First-principles data

Task: estimate the PBE+rVV10L result for NiAs-type nickel bismuthide.
Answer: density of states within about 0.2 eV of the Fermi level 0.658 states/eV per atom and mean Fermi velocity 5.895 10⁵ m/s

Q: What does DFT-r2SCAN give for a free-standing 2D crystal of GeSn2S3Se3 (No. 8) (1 layer) (remark: doubtful)?
A: The ionization energy is 6.20 eV.

Task: estimate the WC result for a (110) slab of PtSn4-type IrSn4 (11.3 Å film) (remark: doubtful: it includes the strain energy of another functional's geometry).
Answer: surface energy 0.93 J/m2

Task: estimate the DFT-PBE result for CuHf2Sb3 (No. 115).
Answer: lattice constant a 3.922 Å and lattice constant c 8.568 Å
Experimentally, CuHf2Sb3 (P-4m2) has a = 3.922, c = 8.595 Å (diffraction).

Task: estimate the PBE+SOC result for a (100) slab of β-tin (17.3 Å film).
Answer: density of states within about 0.2 eV of the Fermi level 0.465 states/eV per atom

Q: What does DFT-PBE give for a (100) slab of MnP-type chromium monophosphide (No. 62) (7.9 Å film) (remark: doubtful: it includes the strain energy of another functional's geometry)?
A: The surface energy is 2.53 J/m2.

Q: What does rev-vdW-DF2 give for a free-standing 2D crystal of Pt3S2Se4?
A: The ionization energy is 5.80 eV.

Q: What does PET-MAD-S 1.6 (machine-learned potential) give for HfZr5N8 (No. 166)?
A: The bulk modulus is 220 GPa.

Q: What does rev-vdW-DF2 give for a free-standing 2D crystal of In2TeSe (No. 31) (1 layer)?
A: The hole mass (harmonic mean over directions) is 3.445 m_e.

Task: estimate the MS2 result for α-cristobalite silicon dioxide (No. 92).
Answer: theoretical widest gap near the Fermi level 6.089 eV and theoretical gap between filled and empty levels 6.089 eV
In the lab, SiO2 (hexagonal, P3121) shows a band gap of 8.9 eV (direct).

Task: estimate the DFT-PBEsol result for a neutral N vacancy (site 3 of 5) in In6N5P (P3m1) (36-atom cell).
Answer: density of states within about 0.4 eV of the Fermi level 0.130 states/eV per atom

Task: estimate the DFT (LDA) result for AgAl (No. 166).
Answer: density of states within about 0.4 eV of the Fermi level 0.335 states/eV per atom

Q: What does DFT-PBE give for WAu3 (Fm-3m) (remark: doubtful: the cell and its end members may not have kept one structure)?
A: The energy of mixing from W and Au in the Im-3m structure is 521.4 meV/atom.

Task: estimate the PET-MAD-S 1.6 (machine-learned potential) result for Cd3HgTe4 (No. 215).
Answer: shear modulus (Hill average) 9.07 GPa, Young's modulus (Hill average) 25.18 GPa, energy of mixing from CdTe and HgTe in the F-43m structure 1.209 meV/atom, Poisson's ratio (Hill average) 0.389, longitudinal speed of sound in a polycrystal 2.840 km/s and transverse speed of sound in a polycrystal 1.213 km/s

Task: estimate the PBE+D3(BJ) result for the neutral Se_i defect in Ga2TeSe (No. 187) (32-atom cell, from the pure elements).
Answer: formation energy 1.56 eV

Q: What does DFT-PBE give for a sheet of Hf2ZrSeS5 (remark: doubtful: it includes the strain energy of another functional's geometry)?
A: The formation energy is -1.53 eV/atom.

Task: estimate the DFT-r2SCAN result for a (11-20) slab of InB3P2Sb2 (No. 160) (9.3 Å film).
Answer: electron affinity 4.36 eV

Q: What does DFT-PBEsol give for FeCo2 (P-6m2)?
A: The density of states within about 0.2 eV of the Fermi level is 1.506 states/eV per atom, the spin polarisation near the Fermi level is 14.69 % and the largest spin moment on one atom is 1.645 μB.

Task: estimate the RPBE result for a neutral Sb vacancy (site 1 of 2) in SbNiO3 (R3) (40-atom cell) (remark: doubtful).
Answer: net spin moment of the cell 0.263 μB and largest spin moment on one atom 1.481 μB

Q: What does DFT-PBEsol give for the neutral V_Hg defect in Ba2HgZnO4 (No. 123) (under +2% of biaxial strain in the (001) plane (on the ordered crystal's own axes), 32-atom cell, from the pure elements) (remark: doubtful: it includes the strain energy of another functional's geometry)?
A: The formation energy is 1.54 eV.

Q: What does WC give for K4PtNiH4 (P4/mmm) (remark: doubtful: it includes the strain energy of another functional's geometry)?
A: The formation energy is -0.13 eV/atom.

Task: estimate the r2SCAN+rVV10 result for a (010) slab of In2BrI (No. 38) (9.3 Å film) (remark: doubtful: it includes the strain energy of another functional's geometry).
Answer: surface energy 0.23 J/m2

Q: What does DFT (LDA) give for the (100) surface of HfTiGeSi3 (C2) (8.7 Å film) (remark: doubtful: it includes the strain energy of another functional's geometry)?
A: The surface energy is 1.92 J/m2.

Task: estimate the DFT-PBE result for a (111) slab of calcium fluoride (No. 225) (6.3 Å film).
Answer: ionization energy 8.02 eV
Measurements on CaF2 (Fm-3m) find an ionisation energy of 11.96 eV (printed as work function, counted from valence band top).